Simulation summary

Within optB88-vdW, the GeSiO4(010) surface (Cmmm) (6.1 Å film) is found to have an ionization potential (IP) of 8.18 eV.

Within DFT-PBE, the wurtzite GaP(10-10) surface (P6_3mc) (6.7 Å film) is found to have an ionization potential (IP) of 5.33 eV. In the lab, GaP (F-43m) shows an ionisation energy of 6 eV (approximate).

Within DFT-PBE, Zr2HfN4 (I-42d) (remark: doubtful: it includes the strain energy of another functional's geometry) is found to have a mixing energy relative to Hf3N4 and Zr3N4 in the I-43d structure of 0.886 meV/atom.

InAlHgTe4 (C2) was studied in PBE+D3(BJ) (remark: doubtful: it includes the strain energy of another functional's geometry), where its mixing energy relative to HgAl2Te4 and HgIn2Te4 in the I-4 structure equals -4.804 meV/atom.

CoFe2Mn2 (C2/m) was studied in MEAM (force field), where its isotropic shear modulus μ (Hill approximation) equals 58.23 GPa, its polycrystalline Young's modulus (Hill) equals 156.6 GPa, its Poisson's ratio (Hill) equals 0.345, its longitudinal wave speed cL in a polycrystal equals 5.571 km/s, its transverse sound velocity vt of the polycrystalline aggregate equals 2.712 km/s and its elastic Debye temperature θD equals 398.8 K.

Te substituting for Sb in Ga4Al2As5Sb (Pm) (1 in 4) was studied in DFT-PBEsol (remark: doubtful), where its substitutional energy equals -0.24 eV.

The (110) surface of half-Heusler MgPtSb (F-43m) (11.2 Å film) was studied in DFT (LDA) (remark: doubtful: it includes the strain energy of another functional's geometry), where its surface energy γ equals 1.06 J m-2.

PtSnMoSe6 (R3) was studied in PET-OMAD-S (machine-learned potential) (remark: doubtful: it includes the strain energy of another functional's geometry), where its ΔHf equals -0.31 eV per atom.

Within DFT (r2SCAN), W3MoSe4Te4 (Cm) is found to have a calculated maximum gap around the Fermi energy of 0.769 eV and a calculated highest occupied to lowest unoccupied eigenvalue gap of 0.769 eV.

Within r2SCAN+D3(BJ), Al at the Ge position (site 1 of 7) in SnGe7C4 (Cm) (1 in 21) (remark: doubtful: it includes the strain energy of another functional's geometry) is found to have a substitutional energy of -1.23 eV.

Within DFT (r2SCAN), the ZrHfO4(001) surface (P-42_1m) (6.4 Å film) is found to have a surface energy γ of 1.68 J m-2.

Within DFT-PBEsol, MnB2 (P6/mmm) is found to have a density of electronic states g(E) within roughly 0.4 eV on either side of the Fermi level of 0.261 states/eV per atom and a largest single-site spin moment (m_max) of 2.117 μB. Experiment gives it an ordered moment of 2.6 μB (powder, for Mn, neutron diffraction).

Cl substituting for O (site 2 of 3) in thortveitite-type Cd2As2O7 (C2/m) (1 in 21) was studied in r2SCAN+rVV10 (remark: doubtful: it includes the strain energy of another functional's geometry), where its substitutional energy equals 2.50 eV.

Within DFT-PBEsol, HfTi3CN3 (P4/mmm) is found to have a density of electronic states g(E) within roughly 0.4 eV on either side of the Fermi level of 0.389 states/eV per atom.

Within PET-MAD-S 1.6 (machine-learned potential), ReMoS4 (Pm) (remark: doubtful: it includes the strain energy of another functional's geometry) is found to have a ΔHf of -0.69 eV per atom.

An atomically thin sheet of MoSeTe (P6_3mc) (3 layers) was studied in rev-vdW-DF2 (remark: doubtful), where its E_vac − E_CBM equals 3.66 eV.

The (001) surface of Ti (Fm-3m) (8.1 Å film) was studied in DFT-PBEsol, where its density of electronic states g(E) within roughly 0.2 eV on either side of the Fermi level equals 1.800 states/eV per atom.

the Al4CuRu(100) surface (P2_1/m) (12.4 Å film) was studied in DFT-PBE, where its work function equals 4.26 eV.

Zn at the In position in AlGaInSb3 (P3m1) (under +1% of biaxial strain in the (0001) plane (on the ordered crystal's own axes), 1 in 4) was studied in DFT-PBE, where its a equals 4.548 angstrom, its lattice constant c equals 10.88 angstrom, its mean distance between the dopant and its 4 nearest neighbours equals 2.681 angstrom and its volumetric strain based on volume per atom equals -0.694 %.

Zn3SSeTe (Cm) was studied in PET-MAD-S 1.6+D3(BJ) (machine-learned potential), where its isotropic shear modulus μ (Hill approximation) equals 29.19 GPa and its polycrystalline Young's modulus (Hill) equals 75.65 GPa.

Within Stillinger-Weber (force field), HgCd3Te4 (P-43m) is found to have a volume per atom of 33.9 Å3/atom.

Within DFT (LDA), the (11-20) surface of α-GeTe (R3m) (12.7 Å film) is found to have a calculated band-gap energy of 0.65 eV. Experimentally, bulk GeTe (distorted rock salt, R3m) has a band gap of 0.6 eV.

Ga2CO (R3m) was studied in SevenNet-l3i5 (machine-learned potential), where its second-order elastic constant C44 equals 53.00 GPa.

Within PET-OMAD-S (machine-learned potential), the (010) surface of SnSi2CGe2 (Imm2) (3.8 Å film) is found to have a surface energy γ of 0.85 J m-2.